Simulation summary

We ran r²SCAN on MnOs$_{3}$ [Pmma] and found that its largest atomic moment is 2.99 μB, its magnetisation is 0.00 T, its size of the spin polarisation at Fermi level is 0.0 % and its lead of parallel spins over the best other order is -248 meV per magnetic atom. When CdCo2F6 [Immm] is calculated with r²SCAN+rVV10, the largest atomic moment is 2.67 μB, the magnetisation is 0.00 T and the lead of parallel spins over the best other order is -13 meV per magnetic atom. We ran r²SCAN on CrMnRuAl [F$\bar{4}$3m] and found that its largest atomic moment is 3.49 μB, its magnetisation is 0.01 T, its size of the spin polarisation at Fermi level is 82 % and its lead of parallel spins over the best other order is -459 meV per magnetic atom. When kieserite-type CoSO$_{4}$·H$_{2}$O is calculated with PBE, the largest atomic moment is 2.50 μB, the magnetisation is 0.00 T and the lead of parallel spins over the best other order is -19 meV per magnetic atom. When Rb2NiPdF6 [R3m] is calculated with r²SCAN+U, the largest atomic moment is 1.73 μB and the magnetisation is 0.15 T. When Rb$_{2}$NaOsO$_{6}$ [Fmm2] is calculated with r²SCAN, the largest atomic moment is 0.80 μB, the magnetisation is 0.00 T and the lead of parallel spins over the best other order is -1 meV per magnetic atom. We ran r²SCAN+U+rVV10 on V$_{3}$O$_{5}$F [Pc] and found that its largest atomic moment is 1.44 μB, its magnetisation is 0.51 T and its lead of parallel spins over the best other order is 20 meV per magnetic atom. We ran r²SCAN on copper(II) metavanadate [P$\bar{1}$] (remark: the magnetic order is undecided) and found that its largest atomic moment is 0.65 μB, its magnetisation is 0.11 T and its lead of parallel spins over the best other order is 0.0 meV per magnetic atom. In the lab, it shows an ordered moment of 0.7 μB (triclinic, for Cu, 0 K, powder neutron diffraction with NMR extrapolation). We ran r²SCAN on NaFe$_{2}$O$_{2}$N [Cm] and found that its largest atomic moment is 3.38 μB, its magnetisation is 0.00 T and its lead of parallel spins over the best other order is -597 meV per magnetic atom. When Ca$_{7}$Fe$_{2}$O$_{10}$ [P$\bar{1}$] is calculated with r²SCAN+U, the largest atomic moment is 3.81 μB, the magnetisation is 0.00 T and the lead of parallel spins over the best other order is -4 meV per magnetic atom. We ran r²SCAN+U on olivine lithium manganese(II) phosphate and found that its largest atomic moment is 4.24 μB, its magnetisation is 0.00 T and its lead of parallel spins over the best other order is -13 meV per magnetic atom. Experimentally, it has an ordered moment of 5.2 μB (olivine, for Mn, neutron diffraction). When BeCo(SeO$_{3}$)$_{2}$ [P2$_{1}$] is calculated with r²SCAN+U, the largest atomic moment is 2.56 μB, the magnetisation is 0.00 T and the lead of parallel spins over the best other order is -10 meV per magnetic atom. We ran r²SCAN+U on cubic perovskite caesium manganese fluoride and found that its largest atomic moment is 4.31 μB, its magnetisation is 0.00 T and its lead of parallel spins over the best other order is -22 meV per magnetic atom. In the lab, it shows an ordered moment of 4.77 μB (for Mn, 10 K, neutron powder diffraction). When Zr5As3 [P63/mcm] is calculated with r²SCAN, the largest atomic moment is 0.15 μB, the magnetisation is 0.08 T, the size of the spin polarisation at Fermi level is 19 % and the lead of parallel spins over the best other order is 2 meV per magnetic atom. We ran r²SCAN on Rb$_{2}$CrAgH$_{6}$ [P$\bar{3}$m1] and found that its largest atomic moment is 2.13 μB, its magnetisation is 0.00 T and its lead of parallel spins over the best other order is -1 meV per magnetic atom. When GdBO2F2 [Cmcm] is calculated with PBE, the largest atomic moment is 6.80 μB, the magnetisation is 0.00 T and the lead of parallel spins over the best other order is -3 meV per magnetic atom. We ran r²SCAN+U on CsCr$_{2}$Cl$_{6}$ [Cm] and found that its largest atomic moment is 3.42 μB, its magnetisation is 0.00 T and its lead of parallel spins over the best other order is -35 meV per magnetic atom. When Zr3Ge [Cmcm] is calculated with r²SCAN (remark: the magnetic order is undecided), the largest atomic moment is 0.05 μB, the magnetisation is 0.03 T, the size of the spin polarisation at Fermi level is 2 % and the lead of parallel spins over the best other order is 0.0 meV per magnetic atom. We ran r²SCAN+U+rVV10 on Ba$_{2}$Cr(BO$_{3}$)$_{2}$ [C2/m] and found that its largest atomic moment is 3.05 μB, its magnetisation is 0.00 T and its lead of parallel spins over the best other order is -3 meV per magnetic atom. When MnAl$_{2}$O(BO$_{3}$)$_{2}$ [R$\bar{3}$] is calculated with r²SCAN+U, the largest atomic moment is 4.34 μB, the magnetisation is 0.40 T and the lead of parallel spins over the best other order is 0.0 meV per magnetic atom. When BaMnZnP$_{2}$ [P4$_{2}$/mmc] is calculated with r²SCAN, the largest atomic moment is 3.77 μB, the magnetisation is 0.00 T and the lead of parallel spins over the best other order is -279 meV per magnetic atom. When Cs$_{2}$CoMn$_{2}$S$_{4}$ [C222] is calculated with r²SCAN, the largest atomic moment is 4.09 μB, the magnetisation is 0.00 T and the lead of parallel spins over the best other order is -209 meV per magnetic atom. We ran r²SCAN on Mn2AsSe [I41/amd] (remark: the magnetic order is undecided) and found that its largest atomic moment is 4.24 μB, its magnetisation is 1.37 T, its size of the spin polarisation at Fermi level is 66 % and its lead of parallel spins over the best other order is 3 meV per magnetic atom. We ran PBE on MnNiP [F$\bar{4}$3m] and found that its largest atomic moment is 3.39 μB, its magnetisation is 1.14 T, its size of the spin polarisation at Fermi level is 100 % and its lead of parallel spins over the best other order is 131 meV per magnetic atom. When Zr$_{3}$NbO$_{8}$ [I$\bar{4}$2m] is calculated with r²SCAN, the largest atomic moment is 0.45 μB, the magnetisation is 0.00 T and the lead of parallel spins over the best other order is -4 meV per magnetic atom. When Co$_{5}$(PO$_{4}$)$_{3}$ [C2] is calculated with r²SCAN, the largest atomic moment is 2.53 μB, the magnetisation is 0.00 T, the size of the spin polarisation at Fermi level is 0.0 % and the lead of parallel spins over the best other order is -36 meV per magnetic atom. When CsCrCl3 [Cmcm] is calculated with HSE06, the largest atomic moment is 3.45 μB, the magnetisation is 0.00 T and the lead of parallel spins over the best other order is -49 meV per magnetic atom. When CsCrCl3 (phase not stated) is measured, the ordered moment is 3.2 μB (for Cr, neutron diffraction). When Fe$_{3}$V$_{3}$O$_{10}$ [P1] is calculated with r²SCAN+U, the largest atomic moment is 3.91 μB and the magnetisation is 0.00 T. When AlV$_{2}$O$_{4}$ [Fd$\bar{3}$m] is calculated with PBE, the largest atomic moment is 1.63 μB, the magnetisation is 0.00 T, the size of the spin polarisation at Fermi level is 0.0 % and the lead of parallel spins over the best other order is -254 meV per magnetic atom. We ran r²SCAN on Gd$_{2}$Fe$_{2}$SiC [Immm] and found that its largest atomic moment is 7.05 μB, its magnetisation is 0.00 T and its size of the spin polarisation at Fermi level is 0.0 %. When Ti$_{2}$Os$_{2}$Be [I4/mmm] is calculated with r²SCAN+rVV10, the largest atomic moment is 0.41 μB, the magnetisation is 0.20 T, the size of the spin polarisation at Fermi level is 12 % and the lead of parallel spins over the best other order is 10 meV per magnetic atom. When Na6Mn5S8 [C2] is calculated with r²SCAN (remark: the magnetic order is undecided), the largest atomic moment is 4.17 μB, the magnetisation is 0.13 T and the lead of parallel spins over the best other order is -246 meV per magnetic atom.